Calculated properties

According to DFT-r2SCAN, rhombohedral LaCoO3 [R-3c, #167] has a formation energy of -2.60 eV/atom. Experimentally, it has a formation enthalpy of -1232 kJ/mol, or -2.554 eV/atom (powder, 298.15 K, acid solution calorimetry).
According to r²SCAN+D3(BJ), an atomically thin sheet of monoclinic WMo2S6 [Cm, #8] (number of layers: 2) (remark: doubtful) has an electron affinity of 4.42 eV.
At the optB88-vdW level, rhombohedral AgSb2Te4 [R-3m, #166] shows a formation energy of -0.08 eV/atom.
At the SevenNet-0 (machine-learned potential) level, a neutral Zr vacancy in ZrNb2MoN4 [P3m1] (32-atom cell, from the pure elements) shows a formation energy of 1.72 eV.
At the DFT-PBEsol level, a neutral oxygen-site vacancy (site 1 of 2) in rhombohedral MgIn2HfO6 [R3, #146] (40 atoms per supercell, pure elements as reference) shows a formation energy of 4.30 eV.
According to DFT-PBEsol, palladium at the nickel position (site 3 of 3) in monoclinic LaY2Ni9 [C2/m, #12] (1 of 27 replaced) has a density of states within about 0.4 eV of the Fermi level of 0.987 states/eV per atom.
At the PET-OMat-S (machine-learned potential) level, tetragonal PtCo8 [I4/mmm, #139] shows a shear modulus (Hill average) of 93.16 GPa, a Young's modulus (Hill average) of 236.2 GPa, an elastic constant C11 of 324.1 GPa, an elastic constant C12 of 54.31 GPa, an elastic constant C13 of 132.0 GPa and an elastic constant C33 of 238.9 GPa.
According to DFT-r2SCAN, orthorhombic Ti2TaCo3 [Imma, #74] has a volume of 13.1 Å³/atom.
At the PET-OMat-S (machine-learned potential) level, the (1 0 1) facet of tetragonal Nb5Te4 [I4/m, #87] (film 6.8 angstroms in thickness) shows a surface energy of 0.96 J/m2.
At the AM05 level, In6As5Sb [P-1] shows a density of states within about 0.4 eV of the Fermi level of 0.486 states/eV per atom.
At the MACE-MPA-0 (machine-learned potential) level, the (0 1 0) facet of monoclinic Ti3InN [C2/m, #12] (film 8.3 angstroms in thickness) shows a surface energy of 1.53 J/m2.
According to PBEsol+D3(BJ), zinc at the boron position in monoclinic AgBO2 [C2/m, #12] (1 of 8 replaced) (remark: doubtful: it includes the strain energy of another functional's geometry) has a substitution energy of 4.91 eV.